Computed values

| Compound | Symmetry | Case | observed | Theory | Remark | Result |
|---|---|---|---|---|---|---|
| kesterite Cu2BeSnS4 | - | - | - | HSE | - | calculated smallest valence-to-conduction band separation at the same k-point 1.74 eV; calculated E_gap with SO coupling 1.74 eV |
| K2Te | Fm-3m | - | - | HSE | - | calculated smallest valence-to-conduction band separation at the same k-point 3.04 eV; calculated E_gap with SO coupling 2.76 eV |
| InAlN2 | P21 | - | Al0.5In0.5N (alloy, wurtzite, P63mc): optical gap = 2.56 eV (film, sputtered on sapphire, degenerate n-type 10^20-10^21 cm-3, Burstein-Moss shifted) | r²SCAN | - | calculated smallest valence-to-conduction band separation at the same k-point 2.04 eV |
| KDyZnO3 | Cmcm | - | - | HSE | 4f levels left out | calculated smallest valence-to-conduction band separation at the same k-point 4.42 eV; calculated E_gap with SO coupling 4.29 eV |
| CdGa2SnP4 | I-42m | - | - | HSE06+D3 | - | calculated smallest valence-to-conduction band separation at the same k-point 1.86 eV; calculated E_gap with SO coupling 1.83 eV; crystal density 4.67 g cm⁻³; energy relative to competing phases 27 meV atom⁻¹ |
| Tl5I2Cl3 | C2/m | - | - | HSE | - | calculated smallest valence-to-conduction band separation at the same k-point 2.71 eV; calculated E_gap with SO coupling 2.44 eV |
| OsSbTe | P2_1/c | - | - | HSE | - | calculated smallest valence-to-conduction band separation at the same k-point 1.79 eV; calculated E_gap with SO coupling 1.40 eV |
| Ca3Nb2O8 | R-3m | - | - | HSE | - | calculated smallest valence-to-conduction band separation at the same k-point 5.84 eV; calculated E_gap with SO coupling 5.84 eV |
| strontium dialuminate | C2/c | - | SrAl4O7 (C2/c): optical gap = 5.11 eV (powder, doped with 15% Dy3+, combustion synthesis, UV absorption) | HSE | - | calculated smallest valence-to-conduction band separation at the same k-point 5.55 eV |
| MgHgSe2 | Pmn2_1 | - | - | HSE | - | calculated smallest valence-to-conduction band separation at the same k-point 1.32 eV; calculated E_gap with SO coupling 1.25 eV; crystal density 5.71 g cm⁻³; energy relative to competing phases 10 meV atom⁻¹ |
| In5As3S3 | Pmm2 | - | - | r²SCAN | - | calculated smallest valence-to-conduction band separation at the same k-point 0.66 eV |
| Ag2BeGeS4 | I-4 | - | - | r²SCANh | - | calculated smallest valence-to-conduction band separation at the same k-point 2.68 eV; crystal density 4.48 g cm⁻³; energy relative to competing phases -8 meV atom⁻¹ |
| Cu2InAlSeS3 | P1 | - | - | HSE | - | calculated smallest valence-to-conduction band separation at the same k-point 1.88 eV; calculated E_gap with SO coupling 1.88 eV |
| Sn6GeO8 | P6_3mc | - | - | HSE | - | calculated smallest valence-to-conduction band separation at the same k-point 2.64 eV; calculated E_gap with SO coupling 2.60 eV |
| Na3GeTaSi3O12 | Ia-3 | - | - | HSE | - | calculated smallest valence-to-conduction band separation at the same k-point 5.36 eV; crystal density 4.68 g cm⁻³; energy relative to competing phases 40 meV atom⁻¹ |
| CaBi2O4 | C2/c | - | - | HSE | - | calculated smallest valence-to-conduction band separation at the same k-point 3.93 eV; calculated E_gap with SO coupling 3.76 eV; crystal density 6.78 g cm⁻³; energy relative to competing phases -23 meV atom⁻¹ |
| Ga2Se5 | C2/c | no spin | - | r²SCAN+rVV10 | - | calculated smallest valence-to-conduction band separation at the same k-point 1.67 eV |
| Zn3BeSe4 | P-43m | - | - | HSE06+D3 | - | calculated smallest valence-to-conduction band separation at the same k-point 3.15 eV; calculated E_gap with SO coupling 3.01 eV; crystal density 5.25 g cm⁻³; energy relative to competing phases 20 meV atom⁻¹ |
| FeHfI6 | P-31c | - | - | HSE | - | calculated smallest valence-to-conduction band separation at the same k-point 2.86 eV |
| Sr3GeO | Pnma | - | - | HSE | - | calculated smallest valence-to-conduction band separation at the same k-point 0.76 eV; calculated E_gap with SO coupling 0.71 eV; crystal density 4.52 g cm⁻³; energy relative to competing phases -12 meV atom⁻¹ |
| Mg2Mn3O7 | P-1 | - | - | r²SCAN | - | calculated smallest valence-to-conduction band separation at the same k-point 0.77 eV |
| Sr3PbCl8 | I4/mmm | - | - | HSE | - | calculated smallest valence-to-conduction band separation at the same k-point 5.74 eV; calculated E_gap with SO coupling 4.53 eV |
| CsYHgSe3 | Cmcm | - | band gap = 2.54 eV (orthorhombic, single crystal, (001) face, measured on (001) crystal face), band gap = 2.54 eV (single crystal, (001) face, single-crystal optical absorption) | HSE | - | calculated smallest valence-to-conduction band separation at the same k-point 2.36 eV; calculated E_gap with SO coupling 2.26 eV |
| Ni4Nb2O9 | Pbcn | - | - | r²SCAN+U | - | calculated smallest valence-to-conduction band separation at the same k-point 2.89 eV; calculated E_gap with SO coupling 2.81 eV |